Simulation summary

In4Al2B2SbAs7 [Cm]
functional: MACE-MPA-0 (machine-learned potential)
bulk modulus: 64 GPa

Y4Fe4InGa [C2/m]
functional: DFT-HSE06
bulk modulus: 86 GPa

CsRb2Ag3Bi2 [R-3m]
functional: PET-MAD-S 1.6 (machine-learned potential)
bulk modulus: 16 GPa

NaBH3 [P-1]
functional: DFT-PBEsol
bulk modulus: 24 GPa

RuFe2Al3 [P4/mmm]
functional: SevenNet-l3i5 (machine-learned potential)
bulk modulus: 186 GPa

Pt3SSe3Te2 [Cm]
functional: PET-OMAD-S (machine-learned potential)
bulk modulus: 59 GPa

BaZn2O3 [Immm]
functional: DFT-PBEsol
bulk modulus: 126 GPa

Na2Nb2Se3S [P3m1]
functional: DFT-PBEsol
bulk modulus: 71 GPa

ScNbCo2 [P4/mmm]
functional: DFT-PBEsol
bulk modulus: 133 GPa

LuWN3 [C2/c]
functional: SevenNet-l3i5 (machine-learned potential)
bulk modulus: 110 GPa

Hf2TiS4Se2 [C2/m]
functional: SevenNet-0+D3(BJ) (machine-learned potential)
bulk modulus: 43 GPa

Ag12SnSb3 [Fmm2]
functional: PET-OMat-S (machine-learned potential)
bulk modulus: 75 GPa

Mg2Y3Au3Zn [Amm2]
functional: DFT-PBEsol
bulk modulus: 83 GPa

Mg2CdZn3S6 [P31m]
functional: DFT-PBEsol
bulk modulus: 67 GPa

Re2SSeTe2 [P-1]
functional: MACE-MPA-0+D3(BJ) (machine-learned potential)
bulk modulus: 81 GPa

Ba2SrGe6 [Immm]
functional: DFT-PBEsol
bulk modulus: 36 GPa

Pt2NiCu3 [I41/amd]
functional: MACE-MPA-0 (machine-learned potential)
bulk modulus: 168 GPa

Y3Ga2Sn2 [C2/m]
functional: DFT-r2SCAN
bulk modulus: 71 GPa

selenium (Se) [Pm-3m]
functional: PET-MAD-S 1.6 (machine-learned potential)
bulk modulus: 73 GPa
experimental value: Se (P3121): bulk modulus 8.3 GPa (298 K)

Tl2HfCl4Br2 [C2/m]
functional: DFT-PBEsol
bulk modulus: 13 GPa

PtPdS4 [C2/m]
functional: r2SCAN+D3(BJ)
bulk modulus: 46 GPa

tetragonal SnTiO3 [P4mm]
functional: DFT-r2SCAN
bulk modulus: 77 GPa
experimental value: SnTiO3 (R-3): bulk modulus 23 GPa (synchrotron powder diffraction in a diamond anvil cell to 19 GPa)

LaPd2GeSb [P4/nmm]
functional: DFT-PBEsol
bulk modulus: 116 GPa

Sr2Ca2SiGe [Imma]
functional: SevenNet-l3i5 (machine-learned potential)
bulk modulus: 32 GPa

Nb2VC2 [P4/mbm]
functional: DFT-r2SCAN
bulk modulus: 282 GPa

AgAu3Cd2O8 [P-1]
functional: MACE-MPA-0 (machine-learned potential)
bulk modulus: 98 GPa

CaIrSn [P4/nmm]
functional: DFT-PBEsol
bulk modulus: 72 GPa

Cd4HgSSe4 [Imm2]
functional: Stillinger-Weber (force field)
bulk modulus: 55 GPa

TiNbSi4 [C2/m]
functional: MACE-MPA-0 (machine-learned potential)
bulk modulus: 161 GPa

TiTaNi2Al2Si2 [Pmm2]
functional: HSE12
bulk modulus: 147 GPa

Nb3Ga2C [P4132]
functional: PET-OMAD-S (machine-learned potential)
bulk modulus: 180 GPa

Cd3ZnS3Te [Cm]
functional: PET-MAD-S 1.6 (machine-learned potential)
bulk modulus: 54 GPa